| compound | space group | case | functional | remark | result | lab value |
|---|---|---|---|---|---|---|
| ordered Na0.5Li0.5NbO3 | R3 | at 4.5 GPa | DFT (PBEsol) | - | volumetric strain -3.679 % | - |
| FeTiO3 | R3c | +1% biaxial strain in the (0001) plane | DFT (PBE) | - | mean atomic volume 10.5 A^3/atom | unstrained FeTiO3 (R-3): volume 10.53 Å³/atom (diffraction) |
| ordered HgS0.5Se0.25Te0.25 | P3m1 | P3m1 order with 30% unlike pairs | DFT (PBE) | doubtful: it includes the strain energy of another functional's geometry | E_f -0.16 eV atom⁻¹ | - |
| lonsdaleite (C) | P63/mmc | - | DFT (PBEsol) | - | lowest zone-centre optic mode frequency (negative when imaginary) 514.4 cm⁻¹ | - |
| Al2ScN3 | P3m1 | - | GW (G0W0 from PBEsol) | - | calculated energy band gap 4.17 eV | - |
| ordered Hf0.5Ti0.5S2 | P-3m1 | -2% biaxial strain in the (0001) plane | PBE+D3(BJ) | - | strain component in the direction normal to (0001) 0.674 % | - |
| MoNb3S8 | Cm | -1.2% biaxial strain in the (100) plane | DFT (PBE) | - | density of states within about 0.4 eV of the Fermi energy 0.507 states/eV per atom | - |
| Ni2Pt | P2/m | +1.5% biaxial strain in the (001) plane | PET-OMat-S (machine-learned potential) | - | strain energy Es 6.732 meV/atom; mean in-plane stress (negative in compression) 5.504 GPa | - |
| VNbO4 | I-4m2 | - | DFT (PBE) | - | magnetization M 0.31 μB per atom | - |
| rhombohedral LaFeO3 | R-3c | - | PET-OMat-S (machine-learned potential) | - | mean atomic volume 12.5 A^3/atom | LaFeO3 (Pnma): volume 12.11 Å³/atom (diffraction) |
| Zr2MgO5 | Cmcm | -1.5% biaxial strain in the (001) plane | DFT (PBEsol) | doubtful | hole effective mass mh* harmonically averaged over directions 1.512 m_0 | - |
| SnTiCa2O6 | R3m | - | MACE-MPA-0 (machine-learned potential) | without LO-TO splitting | highest Γ-point phonon frequency 807 cm⁻¹ | - |